{"compound": "LiBeP", "space_group": "P4/nmm, No. 129", "method": "PBE", "unit-cell parameter a [Å]": 3.604, "c-axis length [Å]": 5.996, "theoretical density [g/cm^3]": 2.001, "⟨dNN⟩ [Å]": 2.344, "experimental value": "a = 3.617, c = 6.032 Å (anti-PbFCl type), density = 1.98 g/cm³ (anti-PbFCl type)"}
{"compound": "AuCu3Sn4", "space_group": "P-3m1, No. 164", "method": "PBE", "unit-cell parameter a [Å]": 4.245, "c-axis length [Å]": 10.44, "theoretical density [g/cm^3]": 8.788, "⟨dNN⟩ [Å]": 2.654, "minimum first-shell distance around Au [Å]": 2.708, "longest Au bond length in the first coordination shell [Å]": 2.864}
{"compound": "zirconium titanate (ZrTiO4)", "space_group": "I-4m2, No. 119", "system": "+1.5% (001) biaxial strain", "method": "PBE", "unit-cell parameter a [Å]": 3.978, "c-axis length [Å]": 10.07, "theoretical density [g/cm^3]": 4.232, "⟨dNN⟩ [Å]": 2.004, "minimum first-shell distance around Ti [Å]": 1.974, "longest Ti bond length in the first coordination shell [Å]": 2.020, "experimental value": "unstrained ZrTiO4 (orthorhombic, Pbcn): density = 5.15 g/cm³ (theoretical density from unit cell)"}
{"compound": "In5AlP6", "space_group": "P-4m2, No. 115", "system": "-1.2% uniaxial strain parallel to [001]", "method": "PBE", "unit-cell parameter a [Å]": 4.173, "c-axis length [Å]": 17.44, "theoretical density [g/cm^3]": 4.303, "⟨dNN⟩ [Å]": 2.531, "minimum first-shell distance around In [Å]": 2.565, "longest In bond length in the first coordination shell [Å]": 2.575}
{"compound": "ScGaAlInO6", "space_group": "R3, No. 146", "method": "LDA", "unit-cell parameter a [Å]": 5.114, "c-axis length [Å]": 13.60, "theoretical density [g/cm^3]": 5.702, "⟨dNN⟩ [Å]": 1.945, "minimum first-shell distance around O [Å]": 1.899, "longest O bond length in the first coordination shell [Å]": 2.268}
{"compound": "LaMn2Li3", "space_group": "P6/mmm, No. 191", "system": "+1.2% uniaxial strain parallel to [1-100]", "method": "PBEsol", "unit-cell parameter a [Å]": 5.211, "c-axis length [Å]": 4.859, "theoretical density [g/cm^3]": 3.952, "⟨dNN⟩ [Å]": 2.739, "minimum first-shell distance around La [Å]": 2.994, "longest La bond length in the first coordination shell [Å]": 2.999}
{"compound": "GaAl2PAs2", "space_group": "P3m1", "system": "at 0.5 GPa", "method": "PBEsol", "unit-cell parameter a [Å]": 3.955, "c-axis length [Å]": 9.677, "theoretical density [g/cm^3]": 3.857, "⟨dNN⟩ [Å]": 2.406, "minimum first-shell distance around Ga [Å]": 2.433, "longest Ga bond length in the first coordination shell [Å]": 2.442}
{"compound": "InGaNAs", "space_group": "P3m1, No. 156", "system": "+0.8% (0001) biaxial strain", "method": "PBEsol", "unit-cell parameter a [Å]": 3.635, "c-axis length [Å]": 6.577, "theoretical density [g/cm^3]": 6.035, "⟨dNN⟩ [Å]": 2.243, "minimum first-shell distance around In [Å]": 2.166, "longest In bond length in the first coordination shell [Å]": 2.166}
{"compound": "KCaVO4", "space_group": "Cmcm, No. 63", "method": "PBE+U", "unit-cell parameter a [Å]": 5.941, "b-axis length [Å]": 9.764, "c-axis length [Å]": 7.628}
{"compound": "PdPtTe2", "space_group": "Pmmm, No. 47", "system": "+1.5% uniaxial strain parallel to [001]", "method": "PBEsol", "unit-cell parameter a [Å]": 3.940, "b-axis length [Å]": 3.924, "theoretical density [g/cm^3]": 8.699, "⟨dNN⟩ [Å]": 2.608, "minimum first-shell distance around Pd [Å]": 2.617, "longest Pd bond length in the first coordination shell [Å]": 2.617}
{"compound": "HfSnSe4", "system": "sheet", "method": "PBEsol", "unit-cell parameter a [Å]": 3.707, "b-axis length [Å]": 6.639, "⟨dNN⟩ [Å]": 2.675, "distance between the outermost atomic planes [Å]": 3.181, "minimum first-shell distance around Hf [Å]": 2.662, "longest Hf bond length in the first coordination shell [Å]": 2.684}
{"compound": "SnSi3C4", "space_group": "P-43m, No. 215", "system": "-2.4% uniaxial strain parallel to [111]", "method": "LDA", "unit-cell parameter a [Å]": 4.467, "theoretical density [g/cm^3]": 4.680, "⟨dNN⟩ [Å]": 1.900, "minimum first-shell distance around Si [Å]": 1.872, "longest Si bond length in the first coordination shell [Å]": 1.900, "average transverse strain [%]": 0.352}
{"compound": "FePtNi2", "space_group": "R-3m", "system": "+0.5% uniaxial strain along [0001]", "method": "PBEsol", "unit-cell parameter a [Å]": 2.603, "c-axis length [Å]": 24.76, "theoretical density [g/cm^3]": 12.62, "⟨dNN⟩ [Å]": 2.488, "minimum first-shell distance around Ni [Å]": 2.449, "longest Ni bond length in the first coordination shell [Å]": 2.658}
{"compound": "TaNb2N3", "space_group": "Amm2", "method": "PBEsol", "unit-cell parameter a [Å]": 2.862, "b-axis length [Å]": 2.931, "c-axis length [Å]": 15.23, "theoretical density [g/cm^3]": 10.62, "⟨dNN⟩ [Å]": 2.210, "minimum first-shell distance around N [Å]": 2.201}
{"compound": "InGaAl2P4", "space_group": "Cm", "method": "PBEsol", "unit-cell parameter a [Å]": 13.05, "b-axis length [Å]": 3.933, "c-axis length [Å]": 6.808, "theoretical density [g/cm^3]": 3.498, "⟨dNN⟩ [Å]": 2.377, "angle between the a and c axes of the conventional cell [°]": 100.0}
{"compound": "NaYBi6", "space_group": "P4/mmm, No. 123", "system": "at 1.5 gigapascals", "method": "PBEsol", "unit-cell parameter a [Å]": 4.778, "c-axis length [Å]": 9.909, "theoretical density [g/cm^3]": 10.03, "⟨dNN⟩ [Å]": 3.379, "minimum first-shell distance around Y [Å]": 3.379, "longest Y bond length in the first coordination shell [Å]": 3.436}
{"compound": "ZrTi3Si4", "space_group": "Pm, No. 6", "system": "+2.4% (100) biaxial strain", "method": "PBE", "unit-cell parameter a [Å]": 5.036, "b-axis length [Å]": 3.776, "c-axis length [Å]": 6.834, "theoretical density [g/cm^3]": 4.436, "⟨dNN⟩ [Å]": 2.540, "minimum first-shell distance around Si [Å]": 2.446}
{"compound": "CdHg5Te6", "space_group": "P1, No. 1", "method": "r²SCAN", "unit-cell parameter a [Å]": 4.607, "b-axis length [Å]": 8.134, "c-axis length [Å]": 11.23, "theoretical density [g/cm^3]": 8.004, "⟨dNN⟩ [Å]": 2.723}
{"compound": "Mg5Zn2O7", "space_group": "I4/mmm, No. 139", "system": "+2.4% uniaxial strain parallel to [001]", "method": "PBE", "unit-cell parameter a [Å]": 3.005, "c-axis length [Å]": 30.61, "theoretical density [g/cm^3]": 4.376, "⟨dNN⟩ [Å]": 2.125, "minimum first-shell distance around Mg [Å]": 2.125, "longest Mg bond length in the first coordination shell [Å]": 2.186}
{"compound": "GaAsP2", "system": "nanosheet, uniaxial strain εxx = +0.75%, x ∥ shortest lattice vector", "method": "PBE", "unit-cell parameter a [Å]": 3.722, "b-axis length [Å]": 21.28, "⟨dNN⟩ [Å]": 2.347, "distance between the outermost atomic planes [Å]": 5.229, "minimum first-shell distance around P [Å]": 2.305, "longest P bond length in the first coordination shell [Å]": 2.444}
{"compound": "HfVSe4", "space_group": "P-3m1, No. 164", "system": "+1% (0001) biaxial strain", "method": "PBE+D3(BJ)", "unit-cell parameter a [Å]": 3.593, "c-axis length [Å]": 23.42, "theoretical density [g/cm^3]": 6.916, "⟨dNN⟩ [Å]": 2.586, "minimum first-shell distance around Hf [Å]": 2.643, "longest Hf bond length in the first coordination shell [Å]": 2.644}
{"compound": "Au2BiScO4", "space_group": "P-3m1, No. 164", "system": "-0.75% (0001) biaxial strain", "method": "r²SCAN", "unit-cell parameter a [Å]": 3.415, "theoretical density [g/cm^3]": 9.342, "⟨dNN⟩ [Å]": 2.089, "minimum first-shell distance around Sc [Å]": 2.177, "longest Sc bond length in the first coordination shell [Å]": 2.177, "(0001) out-of-plane strain [%]": 0.562}
{"compound": "In5GaAsP2Sb3", "space_group": "Pm", "method": "PBEsol", "unit-cell parameter a [Å]": 7.575, "b-axis length [Å]": 4.343, "c-axis length [Å]": 10.70, "theoretical density [g/cm^3]": 5.406, "⟨dNN⟩ [Å]": 2.607, "angle between the a and c axes of the conventional cell [°]": 90.06}
{"compound": "NaAgSe", "space_group": "P4/nmm, No. 129", "method": "PBEsol", "unit-cell parameter a [Å]": 4.588, "c-axis length [Å]": 6.487, "theoretical density [g/cm^3]": 5.104, "⟨dNN⟩ [Å]": 2.789}
{"compound": "MgZnSe2", "space_group": "R-3m, No. 166", "system": "+1% uniaxial strain parallel to [0001]", "method": "PBE", "unit-cell parameter a [Å]": 3.842, "c-axis length [Å]": 19.03, "theoretical density [g/cm^3]": 5.073, "⟨dNN⟩ [Å]": 2.712, "minimum first-shell distance around Se [Å]": 2.696, "longest Se bond length in the first coordination shell [Å]": 2.757}
{"compound": "W2SSeTe2", "space_group": "P3m1", "method": "r2SCAN+rVV10", "unit-cell parameter a [Å]": 3.386, "c-axis length [Å]": 13.56, "theoretical density [g/cm^3]": 9.051, "⟨dNN⟩ [Å]": 2.566}
{"compound": "In4PAsSb2", "space_group": "R3m, No. 160", "system": "-1.5% (0001) biaxial strain", "method": "PBE", "unit-cell parameter a [Å]": 4.426, "c-axis length [Å]": 44.54, "theoretical density [g/cm^3]": 5.331, "⟨dNN⟩ [Å]": 2.681, "minimum first-shell distance around P [Å]": 2.580, "longest P bond length in the first coordination shell [Å]": 2.667}
{"compound": "TiNb2TaC4", "space_group": "P2/m", "system": "+0.8% biaxial strain in the (010) plane", "method": "r²SCAN", "unit-cell parameter a [Å]": 5.479, "b-axis length [Å]": 3.129, "c-axis length [Å]": 5.488, "theoretical density [g/cm^3]": 8.655, "⟨dNN⟩ [Å]": 2.220, "minimum first-shell distance around Ta [Å]": 2.217}
{"compound": "GeSb2Te4", "space_group": "R3m", "system": "-3% uniaxial strain along [1-100]", "method": "rev-vdW-DF2", "unit-cell parameter a [Å]": 4.193, "c-axis length [Å]": 41.74, "theoretical density [g/cm^3]": 6.355, "⟨dNN⟩ [Å]": 2.965, "minimum first-shell distance around Te [Å]": 2.812, "longest Te bond length in the first coordination shell [Å]": 3.246, "experimental value": "unstrained GeSb2Te4 (stable, layered, R-3m): density = 6.467 g/cm³ (calculated from lattice parameters)"}
{"compound": "Hf5TaN6", "space_group": "Amm2, No. 38", "system": "+1.6% (001) biaxial strain", "method": "PBE", "unit-cell parameter a [Å]": 5.547, "b-axis length [Å]": 3.168, "c-axis length [Å]": 16.08, "theoretical density [g/cm^3]": 13.60, "⟨dNN⟩ [Å]": 2.247, "minimum first-shell distance around Hf [Å]": 2.243}
{"compound": "geikielite (MgTiO3)", "space_group": "R-3", "system": "-2% uniaxial strain along [11-20]", "method": "PBEsol", "unit-cell parameter a [Å]": 5.057, "c-axis length [Å]": 13.91, "theoretical density [g/cm^3]": 3.943, "⟨dNN⟩ [Å]": 1.892, "minimum first-shell distance around Mg [Å]": 2.027, "longest Mg bond length in the first coordination shell [Å]": 2.170, "experimental value": "unstrained MgTiO3 (R-3): density = 4 g/cm³; unstrained MgTiO3 (ilmenite, R-3): a = 5.054, c = 13.898 Å (ceramic, hexagonal setting, X-ray diffraction)"}
{"compound": "Ba2TiVO6", "space_group": "P4/mmm, No. 123", "system": "+1% uniaxial strain parallel to [001]", "method": "r²SCAN", "unit-cell parameter a [Å]": 3.948, "c-axis length [Å]": 8.050, "theoretical density [g/cm^3]": 6.214, "⟨dNN⟩ [Å]": 2.141, "minimum first-shell distance around V [Å]": 1.974, "longest V bond length in the first coordination shell [Å]": 1.993}